DFT results

Ba2TaAs3 (space group No. 63) | PBEsol | K0: 51 GPa
MoCo8 (space group No. 139) | PBEsol | K0: 250 GPa
Sc2Te (space group C2/m) | PBEsol | K0: 48 GPa
YScIn4N6 (space group C2/m) | PBEsol | K0: 180 GPa
TaNb2Se3 (space group No. 155) | PBEsol | K0: 171 GPa
WMo4Ni (space group No. 2) | SevenNet-l3i5 (machine-learned potential) | K0: 243 GPa
SbAt3 (space group No. 148) | PET-MAD-S 1.6+D3(BJ) (machine-learned potential) | K0: 14 GPa
RbNa2H3 (space group Immm) | PBEsol | K0: 18 GPa
Fe3Co3Ni (space group No. 107) | PET-OMat-S (machine-learned potential) | K0: 166 GPa
Ta2NbMo8 (space group No. 12) | PBEsol | K0: 258 GPa
Nb2MoGe2 (space group No. 127) | PET-OMat-S (machine-learned potential) | K0: 181 GPa
BaHBr2 (space group No. 10) | PBEsol | K0: 28 GPa
CsK2Cr3Te6 (space group No. 12) | PBEsol | K0: 37 GPa
tetragonal KN3 (space group I4/mcm) | LDA | K0: 35 GPa; vs measured: bulk modulus = 18.6 GPa (powder, X-ray equation of state)
SrPtSbAs (space group No. 38) | PET-OMat-S (machine-learned potential) | K0: 66 GPa
PbHgSSe (space group P3m1) | PBEsol | K0: 49 GPa